Computed values

- beta′-AlTiNi2: HSEsol spin moment of Ni 0.20 μB
- CdCl2-type NiCl2 (space group No. 166): HSEsol spin moment of Ni 1.65 μB; vs experiment: ordered moment = 2.11 μB (for Ni)
- Heusler Ni2HfAl (space group Fm-3m): RPBE spin moment of Ni 0.00 μB
- alpha-NiS (space group No. 194): BEEF-vdW spin moment of Ni 0.80 μB; vs experiment: ordered moment = 1.5 μB (for Ni, just below the first-order magnetic transition)
- monoclinic intermetallic TaNi3 (space group No. 11): OFR2 spin moment of Ni 0.00 μB
- Ni: DFT-PBEsol spin moment of Ni 0.67 μB; vs experiment: ordered moment = 0.6 μB (fcc, for Ni, 0 K, neutron diffraction)
- pyrite-type NiS2 (space group Pa-3): revPBE+D3 (remark: D3 may have made this false) spin moment of Ni 0.56 μB; vs experiment: ordered moment = 1.17 μB (for Ni)
- gamma′-AlNi3 (space group No. 221): OFR2 spin moment of Ni 0.31 μB; vs experiment: ordered moment = 0.075 μB (cubic Cu3Au type (L1_2), for Ni, magnetisation)
- Li3NiCoMnO6 (space group C2): MS2 spin moment of Ni 1.56 μB, spin moment of Mn 2.39 μB
- spinel Cr2NiO4 (space group No. 227): DFT (LDA) spin moment of Ni 1.07 μB, spin moment of Cr 1.99 μB; vs experiment: Cr2NiO4 (Fddd): ordered moment = 1.83 μB (for Ni, 2 K, neutron powder diffraction), ordered moment = 1.49 μB (for Cr, 2 K, neutron powder diffraction)
- orthorhombic Ni3La4O10 (space group No. 64): AM05 spin moment of Ni 0.00 μB
- perovskite NiKF3: DFT-r2SCAN spin moment of Ni 1.68 μB; vs experiment: ordered moment = 2.2 μB (cubic, for Ni, 4.2 K)
- 6H-B phase of NiBa3Sb2O9: r2SCAN+rVV10 spin moment of Ni 1.61 μB
- orthorhombic lanthanum nickel boride (LaNi12B6) (space group No. 36): r2SCAN+D4 spin moment of Ni 0.00 μB
- Heusler GaTiNi2: LAK spin moment of Ni 0.53 μB, spin moment of Ti 0.04 μB
- Heusler InMnNi2: rVV10 spin moment of Ni 0.35 μB, spin moment of Mn 3.45 μB; vs experiment: ordered moment = 0.2 μB (for Ni, 50 K, neutron powder diffraction), ordered moment = 3.7 μB (for Mn, 15 K, XMCD)